DFT results

sodium titanium nitride (Na5TiN3) [No. 189]
functional: DFT-r2SCAN
V/N: 16.1 Å³ per atom

anatase IrO2 [I41/amd]
functional: DFT-PBEsol
V/N: 12.0 Å³ per atom
expt.: IrO2 (P42/mnm): volume = 10.68 Å³/atom (diffraction)

sodium vanadium nitride (NaVN2) [No. 166]
functional: r2SCAN+rVV10
V/N: 10.1 Å³ per atom

rhenium gold phosphide (ReAuP4) [No. 12], spin-unpolarized
functional: DFT-r2SCAN
V/N: 17.1 Å³ per atom

Y3NiGa5 [P-62m]
functional: DFT-r2SCAN
V/N: 19.1 Å³ per atom

yttrium silver antimonide (YAgSb2) [No. 129]
functional: r2SCAN+rVV10
V/N: 24.2 Å³ per atom

calcium palladium nitride (CaPdN) [No. 129]
functional: r2SCAN+rVV10
V/N: 15.4 Å³ per atom

lithium gold selenide (LiAuSe2) [No. 15]
functional: r2SCAN+rVV10
V/N: 20.6 Å³ per atom

lead actinium tin fluoride (PbAcSnF7) [No. 160]
functional: r2SCAN+rVV10
V/N: 15.4 Å³ per atom

F5GeK [No. 19]
functional: DFT-r2SCAN
V/N: 14.2 Å³ per atom

CsLi2PS4 [No. 121]
functional: DFT-r2SCAN
V/N: 24.3 Å³ per atom

As2CdTe5Tl2 [No. 160]
functional: r2SCANh
V/N: 30.5 Å³ per atom

lead chloroiodide [No. 62]
functional: r2SCAN+rVV10
V/N: 30.1 Å³ per atom

NaLi2CaF5 [Pmm2]
functional: DFT-r2SCAN
V/N: 11.6 Å³ per atom

SrAg2 [Imma]
functional: DFT-r2SCAN
V/N: 25.5 Å³ per atom
expt.: volume = 25.57 Å³/atom (diffraction)

Mg-Pd-Hg-Cd compound Mg2Pd5Hg2Cd [No. 123]
functional: DFT-r2SCAN
V/N: 16.6 Å³ per atom

Ca2YS3 [P-3m1]
functional: DFT-r2SCAN
V/N: 22.2 Å³ per atom

trichloroborane [No. 176]
functional: r2SCAN+rVV10
V/N: 24.8 Å³ per atom
expt.: volume = 26.21 Å³/atom (diffraction)

spinel ZFO [No. 227]
functional: r2SCAN+U
V/N: 10.8 Å³ per atom
expt.: volume = 10.74 Å³/atom (diffraction)

CsNbSSe2 [No. 36]
functional: r2SCAN+rVV10
V/N: 29.6 Å³ per atom

Ra-Ba-Bi compound RaBaBi [No. 139]
functional: r2SCAN+rVV10
V/N: 46.8 Å³ per atom

matlockite-type SrBrF [P4/nmm]
functional: DFT-r2SCAN
V/N: 22.0 Å³ per atom

monoclinic scandium oxide fluoride
functional: DFT-r2SCAN
V/N: 11.4 Å³ per atom
expt.: volume = 11.46 Å³/atom (diffraction)

strontium platinum hydride (SrPtH3) [No. 140]
functional: DFT-r2SCAN
V/N: 11.8 Å³ per atom

strontium actinium titanium oxide (SrAcTi2O6) [No. 225]
functional: DFT-r2SCAN
V/N: 12.3 Å³ per atom

lithium tantalum tungsten oxide (Li5Ta5W3O24) [No. 146]
functional: DFT-r2SCAN
V/N: 11.3 Å³ per atom

lutetium orthoaluminate [No. 62]
functional: DFT-r2SCAN
V/N: 9.9 Å³ per atom

scandium indium zirconium nitride (Sc2InZrN2) [No. 194]
functional: DFT-r2SCAN
V/N: 15.3 Å³ per atom

lutetium rhodium fluoride (LuRhF6) [No. 148]
functional: DFT-r2SCAN
V/N: 14.3 Å³ per atom

InAl(BO3)2 [R-3]
functional: DFT-HSE06
V/N: 9.1 Å³ per atom

KYTe2 [R-3m]
functional: DFT-HSE06
V/N: 35.7 Å³ per atom

rubidium hexachloropalladate(IV) [No. 164]
functional: r2SCAN+rVV10
V/N: 26.3 Å³ per atom
expt.: Rb2PdCl6 (Fm-3m): volume = 27.69 Å³/atom (diffraction)